Cd2 Mg1 Se4 Zn1 [I-4], -2.4% biaxial strain in the (001) plane
functional: PBE
V/N: 26.9 Å³/atom

Nb3V3SnGe [Pmm2], -1.6% uniaxial strain along [010]
functional: PET-OMat-S (machine-learned potential)
V/N: 16.4 Å³/atom

PdNiGe2 [Pmn21]
functional: PET-OMat-S (machine-learned potential)
V/N: 15.2 Å³/atom

Mo2 S7 Se1 V2 [P3m1]
functional: PBE+D3(BJ)
V/N: 17.2 Å³/atom

GST124 [R-3m], +1% biaxial strain in the (0001) plane
functional: WC
V/N: 29.8 Å³/atom

vanadium mononitride [P63/mmc]
functional: PBEsol
V/N: 8.4 Å³/atom
experiment: VN (Fm-3m): volume = 8.79 Å³/atom (diffraction)

Nb3 Se7 Te1 W1 [P3m1], -1.5% biaxial strain in the (0001) plane
functional: GFN1-xTB (tight binding)
V/N: 17.3 Å³/atom

Ge2 Hf1 Nb1 Si2 [C2], -0.5% uniaxial strain along [010]
functional: PBE
V/N: 16.2 Å³/atom

Ge1 N2 Zr1 [P4/mmm]
functional: PBEsol
V/N: 11.8 Å³/atom

ScGa3N4 [P-6m2]
functional: GFN1-xTB (tight binding)
remark: doubtful: it relaxed to a cell whose proportions differ from the given one's by over 8%
V/N: 11.7 Å³/atom

aluminum thiophosphate [I222]
functional: PET-MAD-S 1.6+D3(BJ) (machine-learned potential)
V/N: 24.6 Å³/atom
experiment: AlPS4 (P222): volume = 23.99 Å³/atom (diffraction)

Mo4GaSe8 [F-43m]
functional: PET-OMat-S (machine-learned potential)
V/N: 20.9 Å³/atom
experiment: volume = 20.17 Å³/atom (100 K, diffraction)

rutile (titania), -1% biaxial strain in the (001) plane
functional: PBEsol
V/N: 10.2 Å³/atom
experiment: unstrained TiO2 (P42/mnm): volume = 10.39 Å³/atom (300 K, diffraction)

Nb3 O8 W1 [Cmmm]
functional: PET-MAD-S 1.6 (machine-learned potential)
V/N: 11.6 Å³/atom

hexagonal potassium antimonide, at 1 GPa
functional: r²SCAN
V/N: 40.3 Å³/atom
experiment: K3Sb (P63/mmc) at ambient pressure: volume = 42.02 Å³/atom (diffraction)

Al3 As2 In2 P3 [R3m], +2.4% biaxial strain in the (0001) plane
functional: PET-OMAD-S (machine-learned potential)
V/N: 24.2 Å³/atom

rock-salt PbTe [Fm-3m], -2% uniaxial strain along [001]
functional: optB88-vdW
V/N: 36.2 Å³/atom
experiment: unstrained PbTe (Fm-3m): volume = 33.61 Å³/atom (298 K, diffraction)

Cd3B2Ge3C2 [P-6m2], at 4.5 GPa
functional: PBEsol
V/N: 14.7 Å³/atom

YSiGeNbO8 [I-4m2]
functional: PBE
V/N: 11.8 Å³/atom

Bi1 In1 S2 [P3m1]
functional: rev-vdW-DF2
V/N: 36.6 Å³/atom

Pb1 S1 Se1 Zn1 [P3m1], at 4 GPa
functional: PET-OMat-S (machine-learned potential)
V/N: 26.6 Å³/atom

WZrSe4 [P-6m2]
functional: PBE+D3(BJ)
V/N: 21.9 Å³/atom

NaTiSSe [Pmm2]
functional: PET-OMat-S (machine-learned potential)
V/N: 27.1 Å³/atom

Au1 In1 O1 [Cmme]
functional: PBE
V/N: 21.5 Å³/atom